DFT results

According to PBE, tetragonal MnW in P4/mmm has a net magnetization of 0.00 μB per atom.

According to r2SCAN, triclinic Au4MnO6W in P-1 has a net magnetization of 0.22 μB per atom.

At the AM05 level, orthorhombic CoMnPd2 in Pmmm (+0.5% [001] uniaxial strain) shows a net magnetization of 1.55 μB per atom.

At the RPBE level, rhombohedral CoLa2NiS6 in R-3 shows a net magnetization of 0.10 μB per atom.

According to PBE, MnFeNi6 in P4/mmm has a net magnetization of 1.23 μB per atom.

According to PBEsol, cubic FeNi in Pm-3m has a net magnetization of 1.71 μB per atom. Experimentally, Fe0.5Ni0.5 (alloy, Fm-3m) has a saturation moment per atom of 1.69 μB (experimental value quoted from Swartzendruber et al.).

At the PBE level, orthorhombic CoCu6Ni2Pt3 in Pmm2 shows a net magnetization of 0.16 μB per atom.

At the PBE+U level, tetragonal F4KNiRb in P4/mmm shows a net magnetization of 0.00 μB per atom.

At the r2SCAN level, rhombohedral MgNiO2 in R-3m shows a net magnetization of 0.49 μB per atom.

At the LDA level, MnAuNiGe in F-43m shows a net magnetization of 0.98 μB per atom.

At the LDA level, monoclinic MnTe2Zn in Cm (ε_biax = +1.5% in the (010) plane, all other strains zero) shows a net magnetization of 0.00 μB per atom.

According to rSCAN, CaCu5-type Co5La has a net magnetization of 1.31 μB per atom. Experimentally, Co5La (P6/mmm) has a saturation moment per atom of 1.21 μB.

According to optB88-vdW, tetragonal CoCr3NiPd in P4mm (remark: doubtful) has a net magnetization of 0.77 μB per atom.

At the PBE level, cubic B2Co5Li5 in F-43m shows a net magnetization of 0.44 μB per atom.

At the r2SCAN+rVV10 level, tetragonal AsAuMn in P4/nmm (lattice fixed to that of CuMnAs) shows a net magnetization of 0.00 μB per atom.

At the rSCAN level, monoclinic O8TiV3 in P2/m (at 5 GPa) shows a net magnetization of 0.25 μB per atom.

At the PBE level, Cr2As in P4/nmm (-1% biaxial strain in the (001) plane) shows a net magnetization of 0.00 μB per atom.

According to r2SCAN, monoclinic AgAs2CoO7 in P2_1 has a net magnetization of 0.31 μB per atom.

At the PBE level, tetragonal FeHfTa2 in P4/mmm shows a net magnetization of 0.14 μB per atom.

According to PBE, tetragonal Al7Co2Cu3Ru2 in P4mm (at 12 GPa) has a net magnetization of 0.00 μB per atom.

At the PBE+U level, orthorhombic BiMn2Na3O6 in Fddd shows a net magnetization of 0.00 μB per atom.

At the PBE+U level, trigonal Nb2Ni2O9Zn2 in P-3c1 shows a net magnetization of 0.00 μB per atom.

According to PBE, PdCo3 in R-3m (-2.25% biaxial strain in the (0001) plane, other dimensions held) has a net magnetization of 1.32 μB per atom.

At the r2SCAN+rVV10 level, trigonal AsMnMoP in P3m1 (remark: not the ground state) shows a net magnetization of 0.60 μB per atom.